According to LDA, InScO3 (R3c) has a modulus of rigidity (Hill average) of 74.02 GPa, a modulus of elasticity (Hill average) of 196.4 GPa, an elastic constant C11 of 315.5 GPa, an elastic constant C12 of 168.1 GPa and an elastic constant C13 of 130.2 GPa.
At the MACE-MPA-0 (machine-learned potential) level, BaSrZrTiO6 (Pmmm) shows a modulus of rigidity (Hill average) of 89.08 GPa, a modulus of elasticity (Hill average) of 224.8 GPa, a polycrystalline Poisson's ratio ν (Hill average) of 0.262, a polycrystalline longitudinal sound velocity of 7.080 km/s, an aggregate shear-wave velocity VS of 4.021 km/s and a ΘD (elastic) of 554.0 K.
According to SevenNet-0 (machine-learned potential), Ag (Fm-3m) has a modulus of rigidity (Hill average) of 15.75 GPa, a modulus of elasticity (Hill average) of 44.68 GPa, an elastic constant C11 of 104.2 GPa, an elastic constant C12 of 84.42 GPa and an elastic constant C44 of 21.50 GPa. In experiments on Ag (Fm-3m), the shear modulus is 29.5 GPa, the Young's modulus is 79 GPa (fcc), the C11 is 120 GPa (fcc, single crystal, 298 K), the C12 is 93 GPa (cubic, single crystal, 298 K, adiabatic) and the C44 is 46.12 GPa (fcc, single crystal, 300 K).
At the LDA level, In4As3P (P-43m) (remark: doubtful) shows a modulus of rigidity (Hill average) of 23.96 GPa, a modulus of elasticity (Hill average) of 63.70 GPa, an elastic constant C11 of 84.29 GPa, an elastic constant C12 of 51.29 GPa, an elastic constant C44 of 30.76 GPa and a polycrystalline Poisson's ratio ν (Hill average) of 0.330.
According to MACE-MPA-0 (machine-learned potential), ScAl2 (Fd-3m) (on the lattice of ErAl2) has a modulus of rigidity (Hill average) of 52.02 GPa, a modulus of elasticity (Hill average) of 121.1 GPa, an elastic constant C11 of 129.4 GPa, an elastic constant C12 of 25.52 GPa, an elastic constant C44 of 52.05 GPa and a polycrystalline Poisson's ratio ν (Hill average) of 0.164.
At the PET-MAD-S 1.6 (machine-learned potential) level, InGa2N3 (Imm2) (pressurized to 1 GPa) shows a modulus of rigidity (Hill average) of 87.26 GPa, a modulus of elasticity (Hill average) of 224.4 GPa, a polycrystalline Poisson's ratio ν (Hill average) of 0.286, a polycrystalline longitudinal sound velocity of 6.678 km/s, an aggregate shear-wave velocity VS of 3.658 km/s and a ΘD (elastic) of 522.2 K.
According to MACE-MPA-0+D3(BJ) (machine-learned potential), BiSb3SeTe5 (R3m) has a modulus of rigidity (Hill average) of 17.33 GPa, a modulus of elasticity (Hill average) of 44.85 GPa, an elastic constant C11 of 66.85 GPa, an elastic constant C12 of 22.71 GPa, an elastic constant C13 of 28.02 GPa and an elastic constant C33 of 41.55 GPa.
At the MACE-MPA-0 (machine-learned potential) level, MgMnTi4O8 (F-43m) shows a modulus of rigidity (Hill average) of 32.97 GPa, a modulus of elasticity (Hill average) of 92.45 GPa, an elastic constant C11 of 193.6 GPa, an elastic constant C12 of 139.2 GPa, an elastic constant C44 of 37.49 GPa and a polycrystalline Poisson's ratio ν (Hill average) of 0.402.
According to MACE-MPA-0 (machine-learned potential), RuMoSi4 (Cmme) has a modulus of rigidity (Hill average) of 106.3 GPa, a modulus of elasticity (Hill average) of 272.8 GPa, a polycrystalline Poisson's ratio ν (Hill average) of 0.282, a polycrystalline longitudinal sound velocity of 7.330 km/s, an aggregate shear-wave velocity VS of 4.036 km/s and a ΘD (elastic) of 567.9 K.
According to MACE-MPA-0 (machine-learned potential), Mo3Ni (Pm-3m) (in the Fe3Ni lattice) has a modulus of rigidity (Hill average) of 144.9 GPa, a modulus of elasticity (Hill average) of 402.4 GPa, an elastic constant C11 of 693.0 GPa, an elastic constant C12 of 556.8 GPa, an elastic constant C44 of 238.9 GPa and a polycrystalline Poisson's ratio ν (Hill average) of 0.389.
According to PET-OMat-S (machine-learned potential), CdHgSeTe (P3m1) has a modulus of rigidity (Hill average) of 12.98 GPa, a modulus of elasticity (Hill average) of 34.89 GPa, an elastic constant C11 of 54.61 GPa, an elastic constant C12 of 30.76 GPa, an elastic constant C13 of 24.71 GPa and an elastic constant C33 of 66.61 GPa.
According to PET-OMat-S+D3(BJ) (machine-learned potential), trigonal Se has a modulus of rigidity (Hill average) of 14.79 GPa, a modulus of elasticity (Hill average) of 37.08 GPa, an elastic constant C11 of 34.61 GPa, an elastic constant C12 of 10.23 GPa, an elastic constant C13 of 22.34 GPa and an elastic constant C33 of 70.62 GPa. When it is measured, the shear modulus is 6.6 GPa (trigonal gray, polycrystal), the Young's modulus is 23.4 GPa (hexagonal, isotropic average of single-crystal elastic constants, ultrasonics), the C11 is 19.8 GPa (single crystal), the C12 is 7.1 GPa (hexagonal, single crystal, 300 K), the C13 is 25.2 GPa (trigonal, single crystal, 298 K) and the C33 is 74.1 GPa (hexagonal, single crystal, 300 K).
According to PET-OMat-S (machine-learned potential), La2NiSiO6 (P4/mmm) has a modulus of rigidity (Hill average) of 92.64 GPa, a modulus of elasticity (Hill average) of 236.2 GPa, an elastic constant C11 of 303.5 GPa, an elastic constant C12 of 98.76 GPa, an elastic constant C13 of 112.6 GPa and an elastic constant C33 of 322.4 GPa.
According to r²SCAN, ScInN2 (P4/mmm) has a modulus of rigidity (Hill average) of 126.5 GPa, a modulus of elasticity (Hill average) of 312.8 GPa, an elastic constant C11 of 395.1 GPa, an elastic constant C12 of 75.01 GPa and an elastic constant C13 of 130.7 GPa.
At the SevenNet-0 (machine-learned potential) level, LuScPCl (R3m) shows a modulus of rigidity (Hill average) of 23.74 GPa, a modulus of elasticity (Hill average) of 59.11 GPa, an elastic constant C11 of 87.60 GPa, an elastic constant C12 of 49.79 GPa, an elastic constant C13 of 16.38 GPa and an elastic constant C33 of 44.17 GPa.
According to PET-OMat-S (machine-learned potential), NaGeI3 (P21/m) has a modulus of rigidity (Hill average) of 2.22 GPa, a modulus of elasticity (Hill average) of 5.61 GPa, a polycrystalline Poisson's ratio ν (Hill average) of 0.265, a polycrystalline longitudinal sound velocity of 1.354 km/s, an aggregate shear-wave velocity VS of 0.766 km/s and a ΘD (elastic) of 73.05 K.
At the PET-OMAD-S (machine-learned potential) level, Mg5Ge3H (I4/mcm) shows a modulus of rigidity (Hill average) of 28.91 GPa, a modulus of elasticity (Hill average) of 74.21 GPa, an elastic constant C11 of 100.3 GPa, an elastic constant C12 of 39.75 GPa, an elastic constant C13 of 37.43 GPa and an elastic constant C33 of 85.65 GPa.
At the MACE-MPA-0 (machine-learned potential) level, CoNi3Ge2Si2 (Pm) shows a modulus of rigidity (Hill average) of 71.59 GPa, a modulus of elasticity (Hill average) of 186.2 GPa, a polycrystalline Poisson's ratio ν (Hill average) of 0.300, a polycrystalline longitudinal sound velocity of 5.933 km/s, an aggregate shear-wave velocity VS of 3.171 km/s and a ΘD (elastic) of 451.7 K.
According to LDA, trigonal Te (P3121) has a modulus of rigidity (Hill average) of 29.88 GPa, a modulus of elasticity (Hill average) of 74.92 GPa, an elastic constant C11 of 75.92 GPa, an elastic constant C12 of 19.22 GPa, an elastic constant C13 of 46.55 GPa and an elastic constant C33 of 107.5 GPa. Experiment gives it a shear modulus of 15.5 GPa (trigonal, polycrystal, 293 K), a Young's modulus of 41 GPa, a C11 of 32.7 GPa (trigonal, single crystal), a C12 of 9.1 GPa (single crystal), a C13 of 26 GPa and a C33 of 70.8 GPa (single crystal).
According to PBEsol, CsKMgSe2 (P-4m2) has a modulus of rigidity (Hill average) of 8.76 GPa, a modulus of elasticity (Hill average) of 23.57 GPa, an elastic constant C11 of 34.48 GPa, an elastic constant C12 of 22.37 GPa and an elastic constant C13 of 17.29 GPa.
At the PET-MAD-S 1.6 (machine-learned potential) level, AuInSn2 (P-3m1) shows a modulus of rigidity (Hill average) of 14.16 GPa, a modulus of elasticity (Hill average) of 38.43 GPa, an elastic constant C11 of 76.92 GPa, an elastic constant C12 of 45.89 GPa, an elastic constant C13 of 33.55 GPa and an elastic constant C33 of 46.87 GPa.
At the SevenNet-l3i5+D3(BJ) (machine-learned potential) level, PbSi5C6 (P3m1) shows a modulus of rigidity (Hill average) of 101.1 GPa, a modulus of elasticity (Hill average) of 259.9 GPa, an elastic constant C11 of 353.9 GPa, an elastic constant C12 of 142.6 GPa, an elastic constant C13 of 110.7 GPa and an elastic constant C33 of 375.0 GPa.
According to LDA, CdZnO2 (P3m1) has a modulus of rigidity (Hill average) of 24.68 GPa, a modulus of elasticity (Hill average) of 69.64 GPa, an elastic constant C11 of 155.8 GPa, an elastic constant C12 of 104.7 GPa, an elastic constant C13 of 111.2 GPa and an elastic constant C33 of 223.6 GPa.
According to rev-vdW-DF2, BN (P-6m2) has a modulus of rigidity (Hill average) of 96.28 GPa, a modulus of elasticity (Hill average) of 235.0 GPa, an elastic constant C11 of 889.1 GPa, an elastic constant C12 of 201.3 GPa and an elastic constant C13 of -0.49 GPa. In experiments on BN (cubic, F-43m), the shear modulus is 409 GPa (isotropic average). In experiments on BN (phase not stated), the Young's modulus is 83 GPa (ceramic, hot pressed, about 5% porosity).
According to PET-OMat-S (machine-learned potential), HfW2TiSi4 (Pm) has a modulus of rigidity (Hill average) of 89.07 GPa, a modulus of elasticity (Hill average) of 229.6 GPa, a polycrystalline Poisson's ratio ν (Hill average) of 0.289, a polycrystalline longitudinal sound velocity of 5.563 km/s, an aggregate shear-wave velocity VS of 3.031 km/s and a ΘD (elastic) of 407.0 K.
At the PET-OMAD-S (machine-learned potential) level, La2Hg (P63/mmc) (remark: doubtful: it relaxed to a cell whose proportions differ from the given one's by over 8%) shows a modulus of rigidity (Hill average) of 4.78 GPa, a modulus of elasticity (Hill average) of 13.86 GPa, an elastic constant C11 of 60.92 GPa, an elastic constant C12 of 53.23 GPa, an elastic constant C13 of 26.96 GPa and an elastic constant C33 of 71.14 GPa.
According to PET-MAD-S 1.6 (machine-learned potential), HfTiN2 (P-6m2) has a modulus of rigidity (Hill average) of 188.3 GPa, a modulus of elasticity (Hill average) of 445.4 GPa, an elastic constant C11 of 510.0 GPa, an elastic constant C12 of 103.6 GPa, an elastic constant C13 of 76.62 GPa and an elastic constant C33 of 572.2 GPa.
At the PET-OMat-S (machine-learned potential) level, InGaAlSb3 (P3m1) shows a modulus of rigidity (Hill average) of 22.55 GPa, a modulus of elasticity (Hill average) of 57.41 GPa, an elastic constant C11 of 75.29 GPa, an elastic constant C12 of 27.10 GPa, an elastic constant C13 of 22.83 GPa and an elastic constant C33 of 83.67 GPa.
At the PET-OMAD-S (machine-learned potential) level, In2SbP (P-4m2) shows a modulus of rigidity (Hill average) of 23.45 GPa, a modulus of elasticity (Hill average) of 61.02 GPa, an elastic constant C11 of 90.67 GPa, an elastic constant C12 of 23.00 GPa, an elastic constant C13 of 40.13 GPa and an elastic constant C33 of 72.30 GPa.
At the PBEsol level, GaPO4 (I-4) shows a modulus of rigidity (Hill average) of 17.29 GPa, a modulus of elasticity (Hill average) of 42.68 GPa, an elastic constant C11 of 52.14 GPa, an elastic constant C12 of -3.59 GPa and an elastic constant C13 of 27.13 GPa.
According to PET-OMat-S (machine-learned potential), TaWNi6 (P-6m2) has a modulus of rigidity (Hill average) of 93.62 GPa, a modulus of elasticity (Hill average) of 248.0 GPa, an elastic constant C11 of 388.3 GPa, an elastic constant C12 of 190.8 GPa, an elastic constant C13 of 143.8 GPa and an elastic constant C33 of 390.1 GPa.
According to MACE-MPA-0 (machine-learned potential), KBiHf2O6 (P4/mmm) has a modulus of rigidity (Hill average) of 64.72 GPa, a modulus of elasticity (Hill average) of 171.9 GPa, an elastic constant C11 of 289.4 GPa, an elastic constant C12 of 88.77 GPa, an elastic constant C13 of 103.0 GPa and an elastic constant C33 of 341.0 GPa.